Computed values

MoSSe [P-6m2, no. 187] by LDA (remark: without LO-TO splitting) → highest optical phonon frequency at Γ 464 1/cm [experiment: MoSSe (Janus 2H-type monolayer, P3m1): highest zone-centre phonon = 444 cm⁻¹ (monolayer, 10 K, Raman)]
MnFeSi [P6₃/mmc, no. 194] by MACE-MPA-0 (machine-learned potential) (remark: without LO-TO splitting) → highest optical phonon frequency at Γ 331 1/cm
Rb₂TiCl₄Br₂ [Imm2, no. 44] by PBEsol (remark: without LO-TO splitting) → highest optical phonon frequency at Γ 341 1/cm
HfTi3O8 [C2/m] by PBE (remark: without LO-TO splitting) → highest optical phonon frequency at Γ 771 1/cm
α-aluminium hydride, (0001) biaxial strain, ε = -1.6% by PBEsol (remark: without LO-TO splitting) → highest optical phonon frequency at Γ 1934 1/cm
Rb₂Ge₂H₅Br [P4/mmm, no. 123] by PET-MAD-S 1.6 (machine-learned potential) (remark: without LO-TO splitting) → highest optical phonon frequency at Γ 948 1/cm
FeSbAs [Pmn2₁, no. 31], (001) biaxial strain, ε = -1% by PBE (remark: without LO-TO splitting) → highest optical phonon frequency at Γ 306 1/cm
CsI [Fm-3m], -3% biaxial strain in the (001) plane by PBE (remark: without LO-TO splitting) → highest optical phonon frequency at Γ 69 1/cm [experiment: unstrained CsI (Pm-3m): highest zone-centre phonon = 63.71 cm⁻¹ (measured phonon dispersion)]
Sc₂Ru₃Cu₃C₂ [P-4m2, no. 115] by PBE (remark: without LO-TO splitting) → highest optical phonon frequency at Γ 663 1/cm
Zn₂MgWO₆ [I4/m, no. 87] by LDA+U (remark: without LO-TO splitting) → highest optical phonon frequency at Γ 1002 1/cm
L12 Ni₃Ge by PBEsol (remark: without LO-TO splitting) → highest optical phonon frequency at Γ 297 1/cm
ordered Zr₀.₅Ti₀.₅I₄ [P2, no. 3] by PET-OMAD-S+D3(BJ) (machine-learned potential) (remark: without LO-TO splitting) → highest optical phonon frequency at Γ 264 1/cm
Al3PAs2 [P3m1] by WC (remark: without LO-TO splitting) → highest optical phonon frequency at Γ 426 1/cm
dhcp aluminium by PET-OMat-S (machine-learned potential) (remark: without LO-TO splitting) → highest optical phonon frequency at Γ 302 1/cm
pyrite-type OsS2 [Pa-3] by PBEsol (remark: without LO-TO splitting) → highest optical phonon frequency at Γ 467 1/cm
gamma-P3N5 [Imm2] by PBEsol (remark: without LO-TO splitting) → highest optical phonon frequency at Γ 1164 1/cm
γ-indium(II) selenide, +1% biaxial strain parallel to (0001), zero out-of-plane strain by PBE+D3(BJ) (remark: without LO-TO splitting) → highest optical phonon frequency at Γ 218 1/cm [experiment: unstrained InSe (γ (3R), R3m): highest zone-centre phonon = 225 cm⁻¹ (single crystal, A1 nonpolar mode, Raman scattering)]
B₃PAsSb [Cm, no. 8] by PBEsol (remark: without LO-TO splitting) → highest optical phonon frequency at Γ 761 1/cm
Nb₆InSn [Pm-3, no. 200] by MACE-MPA-0 (machine-learned potential) (remark: without LO-TO splitting) → highest optical phonon frequency at Γ 120 1/cm
orthorhombic MgSiN2 [Pna21], +2.4% uniaxial strain along [010] by PET-OMat-S (machine-learned potential) (remark: without LO-TO splitting) → highest optical phonon frequency at Γ 928 1/cm [experiment: unstrained MgSiN2 (wurtzite-derived orthorhombic, Pna21): highest zone-centre phonon = 1026 cm⁻¹ (powder, Raman)]
TiRhCoAl [Pmmm, no. 47] by PET-OMat-S (machine-learned potential) (remark: without LO-TO splitting) → highest optical phonon frequency at Γ 355 1/cm
zinc-blende Si₀.₅Ge₀.₅, P = 1 GPa by LDA (remark: without LO-TO splitting) → highest optical phonon frequency at Γ 417 1/cm [experiment: Si0.5Ge0.5 (diamond-type random alloy, Fd-3m): highest zone-centre phonon = 490 cm⁻¹ (film, 300 K, Raman scattering)]
ordered Ga₀.₅Al₀.₅N [P3m1, no. 156], +2.4% biaxial strain parallel to (0001), zero out-of-plane strain by PBEsol (remark: without LO-TO splitting) → highest optical phonon frequency at Γ 733 1/cm
magnesium telluride (MgTe) [F-43m, no. 216] by PBE (remark: without LO-TO splitting) → highest optical phonon frequency at Γ 222 1/cm [experiment: MgTe (phase not stated): zone-centre TO phonon = 235 cm⁻¹ (300 K, Raman spectroscopy)]
rutile MoO2 [P42/mnm] by r2SCAN (remark: without LO-TO splitting) → highest optical phonon frequency at Γ 605 1/cm [experiment: MoO2 (monoclinic, P21/c): highest zone-centre phonon = 740 cm⁻¹ (film, Raman spectroscopy)]
barium titanium oxide (BaTiO₃) [Pm-3m, no. 221], lattice fixed to that of PbTiO₃ by PBEsol (remark: without LO-TO splitting) → highest optical phonon frequency at Γ 499 1/cm [experiment: unstrained BaTiO3 (P4mm): highest zone-centre phonon = 515 cm⁻¹ (single crystal, Raman)]
ordered Si₀.₅Ge₀.₅C [P-6m2, no. 187], (10-10) biaxial strain, ε = -2.25% by rev-vdW-DF2 (remark: without LO-TO splitting) → highest optical phonon frequency at Γ 941 1/cm
Sb₂ScAlO₆ [C2/m, no. 12] by PET-OMat-S (machine-learned potential) (remark: without LO-TO splitting) → highest optical phonon frequency at Γ 813 1/cm
ordered Ga₀.₅Al₀.₅Sb [R3m, no. 160], [0001] axis strained uniaxially by -1.5% by PBEsol (remark: without LO-TO splitting) → highest optical phonon frequency at Γ 323 1/cm
Sc₃YAlN₅ [R3m, no. 160] by MACE-MPA-0 (machine-learned potential) (remark: without LO-TO splitting) → highest optical phonon frequency at Γ 649 1/cm
ordered In₀.₅Ga₀.₅S [R3m, no. 160], lattice fixed to that of InGaSe₂ by PBE+D3(BJ) (remark: without LO-TO splitting) → highest optical phonon frequency at Γ 289 1/cm
tetragonal AgI [P4/nmm], +1.5% biaxial strain in the (001) plane by PBE+D3(BJ) (remark: without LO-TO splitting) → highest optical phonon frequency at Γ 120 1/cm [experiment: AgI (P63mc): highest zone-centre phonon = 112 cm⁻¹ (nanostructure, Raman scattering)]